Simulation summary

PBE+U gives CaCoF6Rb2 in P4/mmm a max. atomic spin moment ms of 2.780 μB.
PBE+U predicts that Cr2Cs3O5Rb in Cm has a max. atomic spin moment ms of 2.900 μB.
r2SCAN predicts that K2NiO2 in I4/mmm (-3% biaxial strain in the (001) plane) has a max. atomic spin moment ms of 1.305 μB, an energy relative to the unstrained structure of 7.934 meV per atom and an average in-plane stress (tensile positive) of -2.092 GPa.
PBE+U gives CoF6K2Mg in P4/mmm a max. atomic spin moment ms of 2.760 μB.
PBE+U gives Sr3Nb2VO9 in P-3m1 a max. atomic spin moment ms of 2.380 μB.
r2SCAN+rVV10 predicts that CoNa2O4Sn in C2/m ((001) plane strained biaxially by -1%) has a max. atomic spin moment ms of 2.559 μB.
r2SCAN+rVV10 gives LiNiP2O7 in C2 a max. atomic spin moment ms of 0.979 μB.
r2SCAN gives CoMgO2 in Pmn21 (remark: not the ground state) a max. atomic spin moment ms of 2.451 μB.
PBE+U gives MnSSeZn in P3m1 ((0001) plane strained biaxially by +1.6%) a max. atomic spin moment ms of 4.588 μB.
r2SCAN gives Mn2S4Sn in Cmmm ((001) plane strained biaxially by -2.4%) a max. atomic spin moment ms of 4.254 μB.
PBE predicts that Sc3Fe2CoSn3 in P-62m has a max. atomic spin moment ms of 1.930 μB.
PBE+U predicts that CoLiMnO4 in Imma has a max. atomic spin moment ms of 3.160 μB.
PBE+U predicts that CrCuF4 in I41md has a max. atomic spin moment ms of 3.210 μB.
PBE+U predicts that Mn2O6TiV in P-1 has a max. atomic spin moment ms of 4.600 μB.
r2SCAN gives GeNi4O8V in Imm2 a max. atomic spin moment ms of 1.660 μB.
HSE06 predicts that ordered MnS0.5Te0.5 in Pm (+1.5% uniaxial deformation along [100]) has a max. atomic spin moment ms of 4.280 μB.
r2SCAN gives GaLi4Mn3O8 in C2 a max. atomic spin moment ms of 3.730 μB.
B3LYP predicts that α-O5SV (FM ordering) has a max. atomic spin moment ms of 1.030 μB.
LAK predicts that Ruddlesden–Popper O7Sr3V2 has a max. atomic spin moment ms of 1.022 μB.
HSE03 gives NiAs2O6 in P-31m a max. atomic spin moment ms of 1.766 μB. Experimentally, it has an ordered moment of 2.11 μB (for Ni, neutron powder diffraction).
PBE predicts that MgMn5S3Se3 in P3m1 (+3% biaxial strain in the (10-10) plane) has a max. atomic spin moment ms of 4.413 μB, an energy relative to the unstrained structure of 9.146 meV per atom and an average in-plane stress (tensile positive) of 2.089 GPa.
r2SCAN gives Ag3B3NiO7 in P-1 a max. atomic spin moment ms of 1.700 μB.
PBEsol predicts that H3KMn in Pm-3m (ferromagnetic (001) planes stacked antiferromagnetically) has a max. atomic spin moment ms of 3.403 μB and a total energy relative to the ferromagnetically initialized calculation of 16.16 meV per Mn atom.
r2SCAN gives BiLa2O6Ti in R3 (at a pressure of 4 GPa) a max. atomic spin moment ms of 0.102 μB.